DFT results

Crystal; Space group; Method; Result; measured
rhombohedral Ag3Au2Sn; R32; r²SCAN; volume 18.3 Å³/atom; -
orthorhombic Ti4SiC2; Cmcm; r²SCAN; bulk modulus K 189 GPa; -
Ti3WC4; Pm-3m; the Boltzmann equation for a metal (r2SCAN, scaled by Ziman's formula, with PBEsol's spin-orbit correction); Ziman resistivity ρ_e-ph at T = 77 K (r²SCAN plus SOC correction, if any) 3.94 uOhm cm; -
Y3Al; P63/mmc; r²SCAN; bulk modulus K 46 GPa; -
trigonal Sm6Ge3Se14; P3; r2SCAN+rVV10; max. principal κ_L (300 K, BTE, r2SCAN) 1.27 W/(m·K); -
fcc Cu; -; GGA-PBEsol; "modulus of elasticity in shear 60 GPa; E 161 GPa"; shear modulus 48.3 GPa (293 K, 99.9% purity), Young's modulus 120 GPa (293 K, soft)
orthorhombic Sr2MgGe3; Pnma; r²SCAN; "density 4.25 g/cc; formation energy with respect to competing phases 61 meV per atom; crystal binding energy relative to isolated atoms 3.37 eV atom⁻¹; density of states at the Fermi level 0.42 per eV per atom"; -
Ag2CdSnTe2Se2; P1; r2SCAN+rVV10; calculated energy gap 0.34 eV; -
triclinic In2O(PO4); P-1; r²SCAN; volume 12.5 Å³/atom; volume 12.28 Å³/atom (diffraction)
triclinic Ga2SiO5; P-1; r²SCAN; bulk modulus K 171 GPa; -
tetragonal ordered Cd0.8Zn0.2Te(210) slab; I-4; r²SCAN; ionization energy 5.50 eV; -
tetragonal PtInGe(102) slab; P4/nmm; r²SCAN; surface formation energy 0.98 J m⁻²; -
chalcopyrite AgAlSe2; -; phonons at Γ and the response to a field (r2SCAN); "low-frequency dielectric constant used as input to AMSET 8.4; effective polar phonon energy 30 meV"; -
trigonal SnSb2Te3; P3m1; r²SCAN; bulk modulus K 27 GPa; -
1T-HfTe2; P-3m1; r2SCAN+rVV10, for the best-conducting or the mean polarisation; photon energy for an interband contribution of 1 to the imaginary permittivity (light polarized along the best-conducting direction or polarization-averaged) 0.86 eV; -
tetragonal CaNdAlO4(101) slab; I4mm; r²SCAN; surface formation energy 1.58 J m⁻²; -
Heusler Co2FeSn; -; r2SCAN, with independent particles; "film k at 248 nm 1.74; index of refraction of the film at 248 nm 2.05"; -
fcc Ag; -; r²SCAN; volume 17.3 Å³/atom; volume 17.05 Å³/atom (293 K, diffraction)
orthorhombic SiTeS; Ima2; HSE06+D3; "calculated E_g (direct) 1.59 eV; density 3.69 g/cc; formation energy with respect to competing phases 66 meV per atom"; -
Zr9Re4P; P63/mmc; r²SCAN; "density 9.51 g/cc; formation energy with respect to competing phases 20 meV per atom; crystal binding energy relative to isolated atoms 6.46 eV atom⁻¹; density of states at the Fermi level 0.99 per eV per atom"; -
Mn2Pd9Sb; P4/mmm; Meep, on r2SCAN; "wire-grid polarisation extinction ratio for 365 nm light 26.2 dB; wire-grid polarizer transmittance at 365 nm 67 %"; -
tetragonal KCuZnTe2; I-4m2; HSE06; volume 27.9 Å³/atom; -
orthorhombic Ag4Bi2O5; Pnna; r2SCANh; "calculated E_g (direct) 2.86 eV; calculated band gap with SOC 2.69 eV; density 8.46 g/cc; formation energy with respect to competing phases 3 meV per atom"; -
Gd3Ga5O12; Ia-3d; r²SCAN; "density 7.10 g/cc; formation energy with respect to competing phases -44 meV per atom; crystal binding energy relative to isolated atoms 5.79 eV atom⁻¹"; density 7.1 g/cm³
orthorhombic ordered Hg0.25Zn0.75S; Pmn2_1; strained cells' levels (r2SCAN, without spin-orbit coupling); deformation potential constant for holes 2.1 eV; -
triclinic KC3O5N4H; P-1; HSE06; calculated E_g (direct) 3.81 eV; -
orthorhombic CuRuO4; Cmmm; HSE06; formation energy from the elements -0.60 eV atom⁻¹; -
Y2Pt8B; Amm2; r²SCAN; "modulus of elasticity in shear 61 GPa; E 165 GPa"; -
tetragonal Ti4Ga5(110) slab; I4/mmm; r²SCAN; surface formation energy 1.76 J m⁻²; -
palmierite-type Sr3V2O8; -; a calculation of effective masses (r2SCAN on HSE06's structure, without spin-orbit coupling); splitting between the top two valence bands at the VBM 0.00 eV; -
tetragonal Sr2NiNbO6; I4/m; r²SCAN; formation energy from the elements -2.69 eV atom⁻¹; -
tetragonal AgCuZnSiTe4; I-4; r²SCAN; calculated E_g (direct) 0.44 eV; -